Crystal & Space group & System & measured & Theory & Result \\
\hline
Li₂MgIr & F4̄3m & (110)-oriented surface & - & r2SCAN & E_surf 1.08 J/m2 \\
GaSb:Zn ([Zn] = 10^20.53 cm⁻³, growth temperature 700 °C, anion share 0.5) & - & - & - & HSE (33% exact exchange) defect energies in mass action & log10 hole carrier concentration (cm-3) 20.53 \\
EuNbF₆ & R3̄m & - & - & r2SCAN & formation energy per atom -3.58 eV per atom \\
α-VIr & Cmmm & (111)-oriented surface & - & r²SCAN+rVV10 & E_surf 3.61 J/m2 \\
Pb₃Br₇ & C2/m & Hᵢ defect & - & r²SCAN+rVV10, against HSE06's band edges & EC − ED 1.49 eV; acceptor level of interstitial hydrogen above the valence-band maximum 2.35 eV; energy separation between the deepest defect level and the nearest band edge 1.47 eV \\
Zn-ZIF with H at the 2-position and Cl at the 4- and 5-positions of the linker & - & - & - & PBE-D3 & stiffness under uniform strain 7.32 GPa; low-frequency dielectric constant 2.37; maximum inscribed sphere diameter 8.25 Å \\
CaYGeBr & P3m1 & - & - & r2SCAN & mean atomic volume 29.4 Å³/atom \\
YCoSn & Pnma & - & - & r2SCAN & D_calc 7.00 g/cm3; energy above the convex hull of competing phases 66 meV per atom; cohesive energy 4.54 eV per atom \\
2H-BaNiO3 & P63/mmc & neutral O vacancy & - & r²SCAN+U & change in net magnetic moment per vacancy 0.00 μ_B \\
Au₃InPb & P3̄m1 & - & - & r²SCAN+rVV10 & formation energy per atom -0.10 eV per atom \\
SrIr₂Al₂ & P4/nmm & (100)-oriented surface & - & r2SCAN & WF 3.81 eV \\
HfO2: polar orthorhombic HfO2 with 1 C and 3 Si added, and 3 Hf removed, structure 4134d1 & - & - & - & r2SCAN & E − E_initial -1.29 eV \\
FeAsO₄ (ferric arsenate) & P1̄ & - & FeAsO4 (P21/c): volume 12.36 Å³/atom (diffraction) & r²SCAN+U & mean atomic volume 13.4 Å³/atom \\
NV (charge state −1) in diamond with a C-13 isotope fraction of 0.685% under an applied strain of (−1.5, +1.5, 0)% & - & - & - & r²SCAN hyperfine tensors in a cluster-correlation expansion & Ramsey decay time 2.30 µs; spin-echo coherence time 1.43 ms \\
Pd5HgP & P4/mmm & (001) surface & - & PET-MAD, on a structure that it relaxed and DFT didn't & E_ads(H) (MLIP relaxation and energy) -0.39 eV; E_ads(S) (MLIP relaxation and energy) -0.99 eV; ΔE_ads(H*) − ΔE_ads(S*) (MLFF energies, MLFF-optimised structures) 0.60 eV \\
CuAlSeS & Pmc2₁ & - & - & r²SCAN+rVV10 & computed bandgap 1.61 eV \\